Computed values

Formula	Symmetry	System	Functional	Result	lab value
indium titanium nickel selenide InTi4NiSe8	#216	fixed InCr4NiSe8 cell	PBEsol	net magnetic moment 0.1 μB/atom	-
tetragonal CaTiO3	I4/mcm	-	HSE06	volume 11 Å³/atom	volume 11.76 Å³/atom (298 K, diffraction)
intermetallic CaSc2In4	#139	-	PET-OMat-S (machine-learned potential)	elastic constant C44 32.33 GPa; Poisson's ratio (Hill average) 0.257; longitudinal speed of sound in a polycrystal 4.064 km/s; transverse speed of sound in a polycrystal 2.322 km/s; elastic Debye temperature 262.0 K	-
cobalt copper oxide Co3CuO	#221	-	PBEsol	volume 10 Å³/atom	-